DFT results

At the PBEsol level, double perovskite NbYBa$_2$O$_6$ shows a computed band gap of 3.0 eV. Experiment gives it a band gap of 3.8 eV (powder, diffuse reflectance).

According to HSE06@PBE, a Nowotny–Juza ZnLiN(110) slab (7.0-Å-thick slab) has a computed band gap of 1.5 eV. As measured, bulk ZnLiN (F-43m) has a band gap of 1.91 eV (at an unstated temperature).

At the PBE level, a wurtzite ZnSe(11$\bar{2}$0) slab (No. 186) (11.9-Å-thick slab) shows a computed band gap of 2.0 eV. In the lab, bulk ZnSe (wurtzite, P63mc) shows a band gap of 2.8 eV.

At the r²SCAN+D3(BJ) level, a freestanding sheet of 2H-SnS$_2$ (1-layer slab) shows a computed band gap of 1.9 eV. Measurements on SnS2 (P-3m1) find a band gap of 2.27 eV (monolayer).